r²SCAN predicts that TaGe (F-43m) has a volume of 24.6 Å³ per atom. PBE+D3(BJ) gives ReMo₂WS₈ (P3m1) (biaxially strained by -2% in the (0001) plane) a volume of 16.7 Å³ per atom. PBE predicts that delta-NbN has a volume of 10.7 Å³ per atom. In the lab, it shows a volume of 10.47 Å³/atom (diffraction). PET-OMat-S (machine-learned potential) gives FeLiCs₄Br₈ (P4/mmm) (biaxially strained by +4.5% in the (001) plane) a volume of 50.3 Å³ per atom.